DFT results

crystal, symmetry, case, measured, method, remark, result
B1 C1 Zn1, P6̄m2, -, -, MS2, -, N(E) within ~0.2 eV of EF 0.245 states/eV per atom
Al5 Cu1 W2, P4/mmm, -, -, DFT-PBE, -, ΔHf -0.14 eV/atom
Al1 As1 Ga1 Sb1, P3m1, "+2% biaxial strain in the (0001) plane, other dimensions held", -, DFT (LDA), -, "strain energy per atom 9.551 meV/atom; average in-plane normal stress (+ tensile, − compressive) 2.961 GPa"
WMoS2Se2, Pm, -1.5% biaxial strain in the (001) plane, -, vdW-DF-cx, doubtful, me* 0.50 m0
N2 Nb1 Ta1, Amm2, Amm2 order with 58% unlike pairs, -, DFT (LDA), -, calculated electronic band gap 0.00 eV
Al1 Ga4 Sb5, I4̄, -, -, r²SCAN+D3(BJ), -, hole conductivity effective mass (directional harmonic mean) 0.096 m0
Pb3SnTi2O9, Cm, -1% uniaxial strain along [010], -, LDA+U, doubtful: the cell may not be fully relaxed, calculated minimum direct band gap 2.719 eV
Al1 N4 Sc1 Y2, Pmm2, -, -, DFT (LDA), doubtful: it includes the strain energy of another functional's geometry, ΔHf -1.72 eV/atom
ZrSi2-type hafnium disilicide, -, -, volume = 16.23 Å³/atom (diffraction), DFT-PBEsol, -, average volume per atom 15.9 Å^3/atom
Cl1 O4 Tl1, F4̄3m, +1.5% biaxial strain in the (110) plane, -, revPBE, -, calculated minimum direct band gap 4.663 eV
Al2 As1 Sb1, R3m, -, -, DFT-PBEsol, -, ΔHf -0.24 eV/atom
K3LiCr2O8, P-3m1, -, -, DFT-PBE, doubtful, hole conductivity effective mass (directional harmonic mean) 3.702 m0
rutile-type cobalt fluoride, -, -, volume = 11.69 Å³/atom (diffraction), PET-OMat-S (machine-learned potential), not the ground state, average volume per atom 12.1 Å^3/atom
Pb4 S1 Se3, Pmm2, -, -, rev-vdW-DF2, doubtful: the gap is so narrow that the bands may be inverted, hole conductivity effective mass (directional harmonic mean) 0.118 m0
Al3 In3 N8 Sc2, Cmm2, -, -, PET-OMAD-S (machine-learned potential), -, average volume per atom 13.1 Å^3/atom
Mn1 Ni2 Pt1, Pmm2, +2% biaxial strain in the (001) plane, -, SevenNet-0 (machine-learned potential), doubtful: this method may have relaxed the cell to another structure than the given one, average volume per atom 12.7 Å^3/atom